First-principles data

Q: What does GFN1-xTB (tight binding) give for Cu7Zn [P2/m, #10] (remark: without LO-TO splitting)?
A: The highest Γ-point phonon frequency is 157 cm⁻¹.

Task: estimate the DFT-PBEsol result for RuRhNiAl3 [P4mm].
Answer: N(E) within ~0.2 eV of E_F 0.283 states/eV per atom

Q: What does DFT-PBE give for MoSiC2 [P-4m2, #115] (remark: without LO-TO splitting)?
A: The highest Γ-point phonon frequency is 701 cm⁻¹.

Task: estimate the DFT-PBE result for NiPd [P-6m2].
Answer: ρ_calc 10.23 g/cm3, ⟨d_NN⟩ 2.631 Å, cell parameter a 2.703 Å, unit cell dimension c 4.236 Å and mean distance d_avg of the 12 nearest atoms from the Pd site 2.667 Å

Task: estimate the DFT-PBEsol result for FeCo2Si [Fm-3m].
Answer: ⟨v_F⟩ 2.535 10⁵ m/s, maximum site-projected spin moment 2.667 Bohr magnetons, Drude plasma energy ħω_p averaged over directions 6.216 eV and ρ_0λ averaged over transport directions 7.626 10⁻¹⁶ Ω m²
As measured, it has an ordered moment of 2.6 μB (L2_1 full Heusler, for Fe, 300 K, XMCD at L2).

Task: estimate the r2SCAN+D3(BJ) result for ordered W0.5Mo0.5SSe [P-3m1, #164] (under uniaxial strain of -0.5% in the [1-100] direction) (remark: doubtful).
Answer: electron effective mass m* 0.68 m0

Q: What does DFT-PBE give for ordered CdS0.5Se0.5 [R-3m, #166]?
A: The enthalpy of formation is -0.49 eV per atom.

Task: estimate the optB88-vdW result for In6TeSSe4 [Cm] (-3.6% biaxial strain in the (001) plane).
Answer: calculated minimum direct energy gap 1.239 eV

Task: estimate the DFT-PBEsol result for TiNbRu4Al2 [P4/mmm] (remark: without LO-TO splitting).
Answer: highest Γ-point phonon frequency 367 cm⁻¹

Q: What does DFT (LDA) give for ordered AlAs0.75Sb0.25 [Cm, #8] (ε_biax = +1.5% in the (010) plane)?
A: The direction-averaged hole mass m_h (harmonic mean) is 0.221 m0, the energy difference ΔE with respect to the unstrained lattice is 4.758 meV per atom and the average in-plane stress (tensile positive) is 2.111 GPa.

Q: What does DFT-PBEsol give for WGa3 [I4/mmm]?
A: The ρ_calc is 10.82 g/cm3, the ⟨d_NN⟩ is 2.686 Å, the cell parameter a is 3.798 Å, the unit cell dimension c is 8.361 Å and the mean distance d_avg of the 12 nearest atoms from the W site is 2.778 Å.

Q: What does DFT-PBE give for Mo5Si3 [I4/mcm] (on the lattice of Mo5Ge3)?
A: The N(E) within ~0.4 eV of E_F is 0.707 states/eV per atom.